Calculated properties

| Formula | Symmetry | Case | Functional | Volume per atom [Å3/atom] | expt. |
|---|---|---|---|---|---|
| BiSbSe₂Te | R3m | +2.4% (0001) biaxial strain | PBE+D3(BJ) | 29.5 | - |
| TaVO5 | Pm | at 3 GPa | DFT (PBEsol) | 11.9 | TaVO5 (Pnma) at ambient pressure: volume 16.19 Å³/atom (diffraction) |
| Li₂TaNbO₆ | R3 | +1.6% (0001) biaxial strain | LAK | 11.1 | - |
| PbSe | P63/mmc | - | rVV10 | 30.2 | PbSe (Fm-3m): volume 28.45 Å³/atom (120 K, diffraction) |